Computed values

Ruddlesden–Popper potassium tetrafluoronickelate(II) by r2SCAN meta-GGA => mean atomic volume 14.9 A^3/atom; vs lab value: volume = 14.99 Å³/atom (diffraction)
CaMoO₃ in Pnma by r2SCAN meta-GGA => mean atomic volume 11.8 A^3/atom; vs lab value: volume = 11.84 Å³/atom (diffraction)
Ni₃Al₆Si in Fmm2 by r2SCAN meta-GGA => mean atomic volume 14.1 A^3/atom
PdICl in P2₁2₁2 by rev-vdW-DF2 => mean atomic volume 28.7 A^3/atom
Li₃MgZn₄ in I4̄2d by r2SCAN meta-GGA => mean atomic volume 14.7 A^3/atom
C15 YFe₂ by r2SCAN meta-GGA => mean atomic volume 16.6 A^3/atom
LiReO4 in R3m by GGA-PBE => mean atomic volume 24.4 A^3/atom; vs lab value: LiReO4 (P-1): volume = 14.47 Å³/atom (diffraction)
Li₃BaMg₂Sb₃ in P4̄m2 by HSEsol => mean atomic volume 24.6 A^3/atom
Sr₄Mn₄O₁₁ in Cm by r2SCAN+U => mean atomic volume 12.4 A^3/atom
CrGeNbO₆ in P4₂nm by r2SCAN+U => mean atomic volume 10.4 A^3/atom
B1 indium arsenide by GGA-PBE => mean atomic volume 23.7 A^3/atom; vs lab value: InAs (F-43m): volume = 27.79 Å³/atom (diffraction)
RbFeCl₃ in P6₃/mmc by r2SCAN meta-GGA => mean atomic volume 25.8 A^3/atom
NaSnP in P6₃mc by HSE06 hybrid DFT => mean atomic volume 25.6 A^3/atom
La2PCl3 in Pn-3m by r2SCAN+rVV10 => mean atomic volume 27.0 A^3/atom
CuBe₂BS₄ in I4̄ by GGA-PBE => mean atomic volume 14.4 A^3/atom
SrCeN₂ in P4/nmm by r2SCAN meta-GGA => mean atomic volume 17.3 A^3/atom; vs lab value: SrCeN2 (R-3m): volume = 17.00 Å³/atom (diffraction)
TlTaO₃ in P4mm by r2SCAN meta-GGA => mean atomic volume 16.1 A^3/atom
U2Pd2Sn in P4/mbm by r2SCAN meta-GGA => mean atomic volume 22.8 A^3/atom
Ta3SiTe6 in Pc by r2SCAN+rVV10 => mean atomic volume 26.2 A^3/atom
La2HfO5 in C2/c, no spin by r2SCAN meta-GGA => mean atomic volume 15.2 A^3/atom
Y2ScVO6 in P21/c by GGA-PBE => mean atomic volume 11.9 A^3/atom
Na₆Mn₅Te₈ in C2 by r2SCAN meta-GGA => mean atomic volume 30.4 A^3/atom
N2H8S2O5 in P1 by r2SCAN+D4 => mean atomic volume 9.8 A^3/atom; vs lab value: N2H8S2O5 (Pnma): volume = 9.61 Å³/atom (diffraction)
cesium tetrathioantimonate in Pnma by r2SCAN+rVV10 => mean atomic volume 35.8 A^3/atom; vs lab value: volume = 36.21 Å³/atom (298 K, diffraction)
SmTlPb₂ in P4/mmm by r2SCAN meta-GGA => mean atomic volume 28.5 A^3/atom
Sr₂NiSi in P6₃/mmc by r2SCAN meta-GGA => mean atomic volume 30.5 A^3/atom
In₂Hf₅O₁₃ in P1 by GGA-PBE => mean atomic volume 11.9 A^3/atom
LiAuI₄ in C2/c by r2SCAN+rVV10 => mean atomic volume 35.2 A^3/atom; vs lab value: LiAuI4 (P21/c): volume = 33.09 Å³/atom (diffraction)
Pb₂BrClF₂ in P4/nmm, ISPIN = 1 by r2SCAN meta-GGA => mean atomic volume 21.5 A^3/atom
KPtSb in P2₁3 by r2SCAN meta-GGA => mean atomic volume 29.8 A^3/atom
Ga12O17 in P63/mmc by r2SCAN meta-GGA => mean atomic volume 11.9 A^3/atom
cobalt dititanate in Cmcm by GGA-PBE => mean atomic volume 11.6 A^3/atom